DFT results

compound  symmetry  observed  theory  a-axis length [angstrom]
Co4B6O13  I-43m, cubic  a = 7.482 Å (diffraction)  PBE+U  7.538